Crystal, Space group, System, Theory, Remark, net spin moment [μ_B/atom], observed
NiPdPtFe, "Pmmm, No. 47", +2% uniaxial strain parallel to [010], PBEsol, -, 1.17, -
FeVBr6, -, two-dimensional crystal, PBEsol, -, 0.38, -
Mn3OF5, "P-1, No. 2", under biaxial strain of +1.5% in the (001) plane, PBEsol, not the ground state, 1.56, -
vanadium diselenide (VSe2), -, "two-dimensional crystal, isotropic in-plane strain of +1.6%", PBE, not the ground state, 0.25, -
AlNiKF6, "Imma, No. 74", -, r2SCAN, -, 0.00, -
TaV4FeO12, "Cmmm, No. 65", -, r2SCAN, not the ground state, 0.41, -
ordered MnS0.5Te0.5, "P-6m2, No. 187", +3.6% [11-20]/[0001] shear strain, HSE06, -, 0.00, -
Ga2IrMn, "P4/mmm, No. 123", "under uniaxial strain of +1% in the [100] direction, other dimensions fixed", PBEsol, -, 0.58, -
FeNiB2, P21/c, -, PBE, -, 0.05, -
sodium chromite (NaCrO2), "C2/m, No. 12", -, PBE, -, 0.00, -
MnCoFe2, "P4/mmm, No. 123", -, PBEsol, -, 0.13, -
NiWZr, "Imma, No. 74", "AFM, alternating (010) planes", r2SCAN, -, 0.00, -
V2SbTe2, "P63/mmc, No. 194", at the lattice parameters of Ni2SbTe2, r2SCAN, -, 0.69, -
cubic VPbO3, "Pm-3m, No. 221", -, WC, doubtful, 0.13, -
L10 FeNi, -, under biaxial strain of +1.5% in the (001) plane, AM05, -, 1.63, "unstrained FeNi (alloy, Fm-3m): saturation moment per atom 1.64 μB (magnetic induction)"
In3Cd2RhCe, "P-4m2, No. 115", -, PBE, -, 0.09, -